DFT results

compound; space group; system; theory; remark; result; expt.
WMoO4; P21/c; on the lattice of WTiO4; GGA-PBEsol; -; "average nearest-neighbor distance 1.936 Å; ⟨dNN⟩ (Mo site, 6-fold coordination) 2.007 Å"; -
MnCo8Ni; P3m1; -; GGA-PBEsol; doubtful; cell volume per atom 10.3 A^3/atom; -
InGaSb2; Cm; -; GGA-PBE; -; ⟨dNN⟩ (Sb site, 4-fold coordination) 2.785 Å; -
CuAu-ordered Ga2PAs; -; -; GGA-PBEsol; -; "isotropic shear modulus μ (Hill approximation) 47.99 GPa; E_VRH 119.2 GPa; c11 150.1 GPa; c12 26.59 GPa; c13 54.31 GPa"; -
AuZnP3; C2/m; +3% uniaxial strain along [100], other dimensions held; GGA-PBEsol; -; "N(E) within ~0.2 eV of EF 0.225 states/eV per atom; E(ε) − E(0) 5.067 meV atom⁻¹; applied uniaxial stress (σ > 0 for tension) 3.103 GPa"; -
CdZn2S3; Imm2; +1% biaxial strain in the (100) plane; GGA-PBE; -; cell volume per atom 22.2 A^3/atom; -
Sc2YN3; I4/mmm; -; PET-OMAD-S (machine-learned potential); -; "c44 143.0 GPa; isotropic Poisson ratio (VRH) 0.185; longitudinal sound speed in the polycrystalline material 8.700 km/s; transverse acoustic velocity vT in polycrystalline form 5.410 km/s; θD from the mean sound velocity 769.4 K"; -
Ge3Si3N8; Pm; -2.4% biaxial strain in the (100) plane; GGA-PBE; -; "a 7.979 Å; lattice parameter b 2.953 Å; c lattice constant 7.714 Å; crystallographic density Dx 4.309 g/cm^3; average nearest-neighbor distance 1.765 Å; shortest Si–X distance (X in the first shell) 1.733 Å"; -
fluorite-type Al2Cu; Fm-3m; -; LDA; -; "a 5.668 Å; crystallographic density Dx 4.287 g/cm^3; average nearest-neighbor distance 2.454 Å"; Al2Cu (θ, I4/mcm): density 4.36 g/cm³
KLaSn2O6; P4/mmm; -; PBE+D3; -; average electron effective mass 0.17 m₀; -
BC8 elemental silicon; -; -; LDA; -; B0 93 GPa; bulk modulus 117 GPa (Si-III (bc8), pressure derivative fixed at 5, compression)
MgScGaO4; R3m; +4.5% uniaxial strain along [0001], other dimensions held; LDA; doubtful; hole effective mass (harmonic mean over directions) 2.515 m₀; -
chalcopyrite silver gallium diselenide; -; -1.2% biaxial strain in the (001) plane; GGA-PBE; -; cell volume per atom 25.6 A^3/atom; unstrained AgGaSe2 (I-42d): volume 24.42 Å³/atom (diffraction)
barium disulfide (BaS2); C2/c; +4.5% shear strain between [100] and [010]; r²SCAN; doubtful; hole effective mass (harmonic mean over directions) 1.499 m₀; -
WMo2C3; P-6m2; at 9 GPa; r²SCAN; -; theoretical energy band gap 0.00 eV; -
ScAlN2; C2/m; -; GGA-PBEsol; -; formation energy -1.65 eV/atom; -